Calculated properties

Ni3P (I-4); DFT-PBE; energy of formation: -0.45 eV/atom; vs observed: formation enthalpy = -192 kJ/mol (give or take 0.021, interpolated from the trend with composition, by direct drop calorimetry)
BaCaP2Sr (P2_1/m, #11); r2SCANh; energy of formation: -1.33 eV/atom
BrI4K5 (R-3m, #166); r2SCAN+rVV10; energy of formation: -1.75 eV/atom
O7Sr3TcTi (I4mm, #107); r2SCAN+U; energy of formation: -3.02 eV/atom